Simulation summary

GGA-PBEsol gives Te2Ta2O9 in Fdd2, No. 43 a heat of formation of -2.01 eV atom⁻¹. DFT-LDA predicts that Cr2WMoN4 in P3m1, No. 156 (+1.6% biaxial strain in the (0001) plane) has a density of states N(E) averaged over approximately EF ± 0.4 eV of 0.571 states/eV per atom, a strain energy Es of 10.90 meV atom⁻¹ and an average in-plane stress (tensile positive) of 11.97 GPa. PET-OMAD-S (machine-learned potential) gives BiSc2GaN4 in C2/m a bulk modulus K of 167 GPa. RPBE+SOC predicts that ZrHf2C2Si in P3m1, No. 156 (-3.6% biaxial strain in the (0001) plane) has a density of states N(E) averaged over approximately EF ± 0.2 eV of 0.257 states/eV per atom. rev-vdW-DF2 gives Mo4Se3Te5 in Pm (-2% biaxial strain in the (001) plane) an average in-plane stress (tensile positive) of -3.663 GPa. PBE+D3(BJ) gives WVS2Se2 in P3m1 (+1% biaxial strain in the (0001) plane) a density of states N(E) averaged over approximately EF ± 0.2 eV of 0.295 states/eV per atom, a DOS spin polarization near EF of -43.90 %, a largest local spin magnetic moment μ_spin of 0.746 μ_B, a strain energy Es of 2.548 meV atom⁻¹ and an average in-plane stress (tensile positive) of 2.283 GPa. GGA-PBE predicts that CLLC in P4/mmm, No. 123 (-3% biaxial strain in the (001) plane, other dimensions held) has a calculated minimum direct energy gap of 3.569 eV. GGA-PBE gives InGaAlP3 in P3m1 a harmonic average of the effective mass of holes over crystal directions of 0.299 mₑ. PBE0 predicts that La2BiAlO6 in R-3 has a calculated electronic band gap of 3.68 eV. r²SCAN gives zircon (ZrSiO4) (+0.5% biaxial strain in the (100) plane) a calculated electronic band gap of 5.18 eV. Measurements on unstrained ZrSiO4 (body-centred tetragonal, I41/amd) find a band gap of 6.5 eV (approximate experimental value). GGA-PBE predicts that Ba2NbSnO6 in P4/mmm (at 15 GPa) has a calculated electronic band gap of 0.00 eV. GGA-PBEsol gives Mg4HfN4 in P-43m, No. 215 an electron effective mass of 0.38 mₑ. rVV10 gives Co2Au3In3 in P3m1 (-1.5% uniaxial strain along [0001]) a unit-cell edge length a of 3.954 Å, a c-axis length of 12.75 Å, a ρ of 10.13 g cm⁻³, a mean distance to the closest neighbouring atom of 2.652 Å, a shortest Au–neighbor distance in the first coordination shell of 2.461 Å and a d_max from Au to its first coordination shell of 2.941 Å. GGA-PBEsol predicts that InGa4AlN6 in Cm, No. 8 (-1% biaxial strain in the (010) plane) has a unit-cell edge length a of 11.78 Å, a b of 3.244 Å, a c-axis length of 7.611 Å, a ρ of 5.975 g cm⁻³, a mean distance to the closest neighbouring atom of 1.932 Å and a shortest Ga–neighbor distance in the first coordination shell of 1.911 Å. SevenNet-0 (machine-learned potential) gives lanthanum aluminate in R3, No. 146 an atomic volume of 12.8 Å³/atom. Measurements on LaAlO3 (Pm-3m) find a volume of 11.11 Å³/atom (diffraction). PET-MAD-S 1.6 (machine-learned potential) predicts that K5AgTe3 in P-62m, No. 189 (at 2 GPa) has an atomic volume of 37.1 Å³/atom. optB86b-vdW gives Ge3C in P21/m a density of states N(E) averaged over approximately EF ± 0.2 eV of 0.173 states/eV per atom. rigid-ion Morse (force field) predicts that MgZnO2 in P-4m2 (+1.8% shear strain between [100] and [001]) has a strain energy Es of 0.753 meV atom⁻¹ and a shear stress σs of 1.125 GPa. PBE+U predicts that Tl2Fe2Ge2O7 in Ama2, No. 40 has a magnetic moment per atom of 0.00 μB per atom. GGA-PBE gives Pb2SSe in Imma, No. 74 (remark: doubtful: it includes the strain energy of another functional's geometry) a relative energy vs. P4/mmm ordering of -4.481 meV atom⁻¹. MACE-MPA-0 (machine-learned potential) predicts that CdAl2SnO6 in P-6m2, No. 187 has a minimum optical phonon frequency ω_min at the Γ point (imaginary modes negative) of -271.9 cm^-1. GGA-PBE gives CeNi4Cd in F-43m (+1.5% uniaxial strain along [001]) (remark: without LO-TO splitting) a highest-frequency Γ mode without LO–TO splitting of 280 cm^-1. GGA-PBEsol predicts that CdZnSSe in Pmm2, No. 25 (+2.4% uniaxial strain along [010]) has a harmonic average of the effective mass of holes over crystal directions of 0.232 mₑ, a strain energy Es of 2.440 meV atom⁻¹ and a longitudinal stress in uniaxial tension (+) or compression (−) of 1.476 GPa. RPBE predicts that MnCrF4 in Cmmm, No. 65 (remark: doubtful: it includes the strain energy of another functional's geometry) has a heat of formation of -2.20 eV atom⁻¹. r²SCAN gives zirconia in P42/nmc, No. 137 a ρ of 6.036 g cm⁻³, a mean distance to the closest neighbouring atom of 2.074 Å, a unit-cell edge length a of 3.601 Å and a ⟨dNN⟩ (Zr site, 4-fold coordination) of 2.074 Å. In the lab, it shows a density of 6.1 g/cm³ (tetragonal, high-temperature form) and a = 5.11 Å (tetragonal, face-centred fluorite-type cell). r²SCAN gives Ta2NbN3 in Imm2 (+2.4% biaxial strain in the (001) plane, other dimensions held) a density of states N(E) averaged over approximately EF ± 0.4 eV of 0.121 states/eV per atom, a strain energy Es of 28.86 meV atom⁻¹ and an average in-plane stress (tensile positive) of 16.24 GPa. GW (G₀W₀@PBEsol) predicts that tetragonal hafnium oxide (at 8 GPa) has a calculated electronic band gap of 5.99 eV. Experimentally, HfO2 (monoclinic, P21/c) at ambient pressure has a band gap of 5.8 eV. DFT-LDA gives CrSSe in P2/m, No. 10 (remark: doubtful) a density of states N(E) averaged over approximately EF ± 0.2 eV of 0.586 states/eV per atom. DFT-LDA predicts that Li2CdSiSe4 in I-4, No. 82 (-1.2% biaxial strain in the (001) plane) has a harmonic average of the effective mass of holes over crystal directions of 1.031 mₑ. GGA-PBEsol predicts that iron monoboride in Pnma, No. 62 (-1.5% uniaxial strain along [100]) has a unit-cell edge length a of 5.236 Å, a b of 2.967 Å, a c-axis length of 3.965 Å, a ρ of 7.188 g cm⁻³, a mean distance to the closest neighbouring atom of 1.957 Å and a shortest Fe–neighbor distance in the first coordination shell of 2.109 Å. In the lab, FeB (Pnma) shows a = 5.505 Å (powder XRD, on the paper's own axes). In the lab, unstrained FeB (Pnma) shows a density of 6.75 g/cm³. GGA-PBE predicts that RbYHf2O6 in P4/mmm has a calculated electronic band gap of 3.02 eV. r²SCAN predicts that AgHgAsS3 in Cc (+0.8% biaxial strain in the (010) plane) has a strain energy Es of 0.466 meV atom⁻¹ and an average in-plane stress (tensile positive) of 0.465 GPa.